DFT results

Crystal, Symmetry, Case, Functional, Result, experiment
L10 CoNi, P4/mmm, -, PBEsol, unit-cell parameter a 2.427 Å; c-axis length 3.531 Å; volumetric mass density 9.393 g/cm^3; mean nearest-neighbour (NN) spacing 2.427 Å; min. Ni–1NN distance 2.427 Å; longest Ni bond length in the first coordination shell 2.462 Å, -
ZrTaPtZn, P4mm, -, r2SCAN, unit-cell parameter a 3.444 Å; c-axis length 5.862 Å; volumetric mass density 12.72 g/cm^3; mean nearest-neighbour (NN) spacing 2.796 Å, -
FeCoNi₂, "C2/m, No. 12", -, LDA, unit-cell parameter a 8.124 Å; unit cell dimension b 2.426 Å; c-axis length 4.197 Å; volumetric mass density 9.465 g/cm^3; mean nearest-neighbour (NN) spacing 2.417 Å; β (conventional cell) 100.0 degrees, -
RuAg, Cmmm, at 9 GPa, PBEsol, unit-cell parameter a 2.731 Å; unit cell dimension b 4.498 Å; c-axis length 4.719 Å; volumetric mass density 11.97 g/cm^3; mean nearest-neighbour (NN) spacing 2.631 Å; min. Ru–1NN distance 2.631 Å, -
AuCu₉Ga₂, "P3m1, No. 156", under biaxial strain of -0.8% in the (0001) plane, PBE, unit-cell parameter a 2.707 Å; c-axis length 25.32 Å; volumetric mass density 9.386 g/cm^3; mean nearest-neighbour (NN) spacing 2.592 Å; min. Au–1NN distance 2.707 Å; longest Au bond length in the first coordination shell 2.802 Å, -
Lu₂NiGa₈, "P4/mmm, No. 123", -, PBE, unit-cell parameter a 4.230 Å; c-axis length 10.94 Å, -
Cu2CdSnO4, C2/m, +0.75% biaxial strain in the (001) plane, r2SCAN, unit-cell parameter a 11.88 Å; unit cell dimension b 3.283 Å; c-axis length 5.892 Å; volumetric mass density 6.219 g/cm^3; mean nearest-neighbour (NN) spacing 1.925 Å; min. Sn–1NN distance 2.041 Å, -
spinel MgTi₂O₄, -, under an applied pressure of 5 GPa, r2SCAN, unit-cell parameter a 8.391 Å; volumetric mass density 4.138 g/cm^3; mean nearest-neighbour (NN) spacing 1.958 Å; min. Ti–1NN distance 2.036 Å; longest Ti bond length in the first coordination shell 2.036 Å; ΔV/V -2.490 %, "MgTi2O4 (spinel, Fd-3m) at ambient pressure: a = 8.474 Å (powder), density 4.05 g/cm³ (pycnometry)"
ordered Ti₀.₅Zr₀.₅S₂, "P3m1, No. 156", uniaxially strained by +1.5% along [112̄0], PBE+D3(BJ), unit-cell parameter a 3.520 Å; c-axis length 11.39 Å; volumetric mass density 3.598 g/cm^3; mean nearest-neighbour (NN) spacing 2.482 Å; min. Ti–1NN distance 2.425 Å; longest Ti bond length in the first coordination shell 2.459 Å, -
4H-germanium, -, under biaxial strain of +1% in the (0001) plane, PBEsol, unit-cell parameter a 4.056 Å; c-axis length 13.11 Å; volumetric mass density 5.169 g/cm^3; mean nearest-neighbour (NN) spacing 2.467 Å; min. Ge–1NN distance 2.458 Å; longest Ge bond length in the first coordination shell 2.483 Å, "unstrained Ge (4-layer polytype, P63/mmc): a = 3.99, c = 13.107 Å (powder X-ray diffraction refinement); unstrained Ge (diamond, Fd-3m): density 5.3267 g/cm³ (300 K)"
Hf3ZrO8, P-4m2, +2% biaxial strain in the (110) plane, PBE, unit-cell parameter a 3.619 Å; c-axis length 10.69 Å; volumetric mass density 8.952 g/cm^3; mean nearest-neighbour (NN) spacing 2.066 Å; min. Zr–1NN distance 2.074 Å; longest Zr bond length in the first coordination shell 2.074 Å, -
ordered Ta₀.₅Nb₀.₅As₀.₅P₀.₅, "Imm2, No. 44", -, r2SCAN, unit-cell parameter a 3.376 Å; unit cell dimension b 3.403 Å; c-axis length 11.61 Å; volumetric mass density 9.459 g/cm^3; mean nearest-neighbour (NN) spacing 2.555 Å; min. Ta–1NN distance 2.526 Å, -
CdMnS2, Cm, -, PBEsol, unit-cell parameter a 6.824 Å; unit cell dimension b 4.009 Å; c-axis length 6.534 Å; volumetric mass density 4.301 g/cm^3; mean nearest-neighbour (NN) spacing 2.392 Å; β (conventional cell) 90.73 degrees, -
Ru2Rh3CoAl6, Pmmm, -, PBE, unit-cell parameter a 3.000 Å; unit cell dimension b 4.199 Å; c-axis length 12.60 Å; volumetric mass density 7.655 g/cm^3; mean nearest-neighbour (NN) spacing 2.558 Å; min. Rh–1NN distance 2.519 Å, -
Ba₂BiTaO₆, "Pmm2, No. 25", -, PBEsol, unit-cell parameter a 4.050 Å; unit cell dimension b 7.961 Å; c-axis length 5.386 Å; volumetric mass density 7.273 g/cm^3; mean nearest-neighbour (NN) spacing 2.124 Å, -
ordered PbS₀.₆Se₀.₄, "R3̄m, No. 166", under biaxial strain of +3% in the (0001) plane, PBEsol, unit-cell parameter a 4.353 Å; c-axis length 49.98 Å; volumetric mass density 7.838 g/cm^3; mean nearest-neighbour (NN) spacing 3.007 Å; min. Se–1NN distance 3.059 Å; longest Se bond length in the first coordination shell 3.062 Å, -